DFT results

Q: What does DFT-HSE06 give for PbTaF₇ [P2₁/m, monoclinic] (remark: without LO-TO splitting)?
A: The ω_max(Γ) is 661 cm⁻¹.

Q: What does PBEsol with the coupling to phonons give for HfSn₂ [P6₂22, hexagonal]?
A: The Sommerfeld constant γ is 3.82 mJ/(mol K²).

Q: What does DFT-r2SCAN give for AlB2-type molybdenum diboride?
A: The volume is 8.7 Å³/atom.
As measured, MoB2 (P6/mmm) has a volume of 8.14 Å³/atom (diffraction).

Q: What does DFT-r2SCAN give for MoOsB₄ [Pmma, orthorhombic]?
A: The E_f is -0.38 eV per atom.